Computed values

Task: estimate the PET-OMat-S (machine-learned potential) result for InGaAsSb (No. 25).
Answer: atomic volume 30 Å³/atom

Q: What does LDA give for Li2Zn2AlSb (No. 160) (+2% uniaxial strain along [0001], other dimensions held)?
A: The calculated E_g is 0.0 eV.

Task: estimate the GGA-PBE result for Al4GeSiS10 (No. 31) (-0.8% biaxial strain in the (001) plane).
Answer: length of lattice vector a 7.122 Å, b lattice parameter 9.887 Å, cell length c 9.850 Å, volumetric mass density 2.534 g/cm^3, average nearest-neighbor distance ⟨d_NN⟩ 2.227 Å and minimum first-shell coordination distance d_min of Al 2.249 Å

Q: What does GW (G0W0@PBEsol) give for ordered Hf0.5Zr0.5O2 (No. 59)?
A: The calculated minimum vertical band gap is 5.980 eV.

Task: estimate the GGA-PBE result for ilmenite-type MgTiO3 (+2% biaxial strain in the (0001) plane).
Answer: atomic volume 11 Å³/atom
Experimentally, unstrained MgTiO3 (R-3) has a volume of 10.26 Å³/atom (diffraction).

Q: What does PBE+U give for BaNi2B2O7 (No. 63)?
A: The length of lattice vector a is 11.73 Å, the b lattice parameter is 8.774 Å and the cell length c is 5.859 Å.

Task: estimate the GGA-PBE result for Cs5RbBr6 (No. 10) (-2.4% uniaxial strain along [100], other dimensions held).
Answer: strain-induced change in total energy 2.003 meV per atom and σ_uniaxial (tensile > 0) -0.609 GPa

Q: What does GGA-PBE give for an ultrathin sheet of SnSeTe?
A: The average DOS within approximately ±0.2 eV of the Fermi level is 0.378 states/eV per atom.